DFT results

## Al2Ga3As5 (R3m)
DFT-PBE results
calculated band gap: 0.61 eV
experiment: Al0.40Ga0.60As (alloy, F-43m): band gap = 1.92 eV (film, 296 K, band-edge photoluminescence peak energy, composition by AES)

## SiGe5N8 (Pm, No. 6), +1.6% uniaxial deformation along [010]
DFT-PBE results
unit-cell edge length a: 8.007 angstrom
cell length b: 3.128 angstrom
unit-cell edge length c: 8.025 angstrom
ρ_calc: 4.796 g/cc
average nearest-neighbor distance ⟨dNN⟩: 1.825 angstrom
shortest bond length from N to its first coordination sphere: 1.746 angstrom

## Li2CuClBr2 (P3m1, No. 156)
DFT (LDA) results
me*: 0.35 m₀

## Pb2ZrTiO6 (P4/mmm)
revPBE results
ΔHf: -2.36 eV atom⁻¹

## Hf2Zr2CN3 (R3m, No. 160)
r2SCAN+rVV10 results
remark: doubtful: it includes the strain energy of another functional's geometry
ΔHf: -1.87 eV atom⁻¹

## MgZnPI, 2D sheet, uniaxial ΔL/L0 = +3% along the in-plane direction orthogonal to a shortest lattice vector
PW91 results
calculated band gap: 0.92 eV

## Li2BiAsF12 (P-1), -1% uniaxial strain along [001]
SevenNet-l3i5 (machine-learned potential) results
energy relative to the unstrained structure: 0.109 meV atom⁻¹
stress along the uniaxial loading direction (positive for tension): -0.252 GPa

## In4B4As3P5 (Pmm2, No. 25)
PET-MAD-S 1.6 (machine-learned potential) results
Debye temperature from elastic constants: 400.2 K

## BeCdZnTe3 (P3m1)
SevenNet-0+D3(BJ) (machine-learned potential) results
remark: without LO-TO splitting
highest-frequency Γ mode without LO–TO splitting: 431 1/cm

## AsSbSe2Te (R3m)
DFT (LDA) results
remark: doubtful: the gap is so narrow that the bands may be inverted
hole eff. mass (directional harmonic avg.): 0.095 m₀

## Ag2S (P2_1/m, No. 11)
PET-OMat-S (machine-learned potential) results
remark: doubtful: it relaxed to a cell whose proportions differ from the given one's by over 8%
atomic volume: 22.7 Å³/atom
experiment: Ag2S (P21/c): volume = 17.97 Å³/atom (diffraction)

## MgZn2O3 (P3m1, No. 156), biaxially strained by -0.75% in the (0001) plane
vdW-DF-cx results
energy relative to the unstrained structure: 1.179 meV atom⁻¹
⟨σ∥⟩ (tension positive): -2.080 GPa

## YLuTaNbO8 (P2, No. 3)
DFT-PBEsol results
hole eff. mass (directional harmonic avg.): 1.734 m₀

## Pb6S3SeTe2 (C2/m)
rev-vdW-DF2 results
ΔHf: -0.61 eV atom⁻¹

## NbWS2Te2 (P3m1, No. 156), +1% uniaxial deformation along [1-100]
DFT-r2SCAN results
electronic density of states near the Fermi level (within about 0.2 eV): 0.608 states/eV per atom

## Mg4GeSnO8 (P3m1, No. 156)
rigid-ion Morse (force field) results
elastic stiffness constant C11: 114.3 GPa
elastic stiffness constant C12: 94.86 GPa
elastic stiffness constant C13: 59.98 GPa
elastic stiffness constant C33: 271.2 GPa
elastic stiffness constant C44: 20.20 GPa

## BN (Fmm2), -1% uniaxial strain along [010]
GFN1-xTB (tight binding) results
atomic volume: 9.2 Å³/atom
experiment: unstrained BN (F-43m): volume = 5.91 Å³/atom (diffraction)

## wurtzite GaN (P63mc), +2.4% uniaxial strain along [1-100], other dimensions held
optB88-vdW results
calculated band gap: 1.48 eV
experiment: unstrained GaN (2H, P63mc): band gap = 3.39 eV (300 K)

## GaVC2 (P3m1), +2% biaxial strain in the (0001) plane, other dimensions held
DFT-PBEsol results
energy relative to the unstrained structure: 10.43 meV atom⁻¹
⟨σ∥⟩ (tension positive): 6.946 GPa

## SnGeSi2O8 (Cmm2), -2% uniaxial strain along [100]
DFT-PBE results
energy relative to the unstrained structure: 5.138 meV atom⁻¹
stress along the uniaxial loading direction (positive for tension): -8.521 GPa

## W3MoGeSi7 (Amm2, No. 38)
DFT-r2SCAN results
atomic volume: 13.6 Å³/atom

## Ba2ZrSnO6 (P4/mmm), -0.5% biaxial strain in the (001) plane
rigid-ion Morse (force field) results
frequency of the lowest Γ-point optical mode (negative values denote imaginary frequencies): 97.71 1/cm

## BaMgC2O6 (R-3m, No. 166), +2.25% biaxial strain in (10-10), no Poisson relaxation
DFT-r2SCAN results
me*: 0.91 m₀

## Ti3TaO8 (Immm, No. 71)
DFT-PBEsol results
remark: doubtful
electronic density of states near the Fermi level (within about 0.4 eV): 0.363 states/eV per atom
spin polarisation near the Fermi level: 23.23 %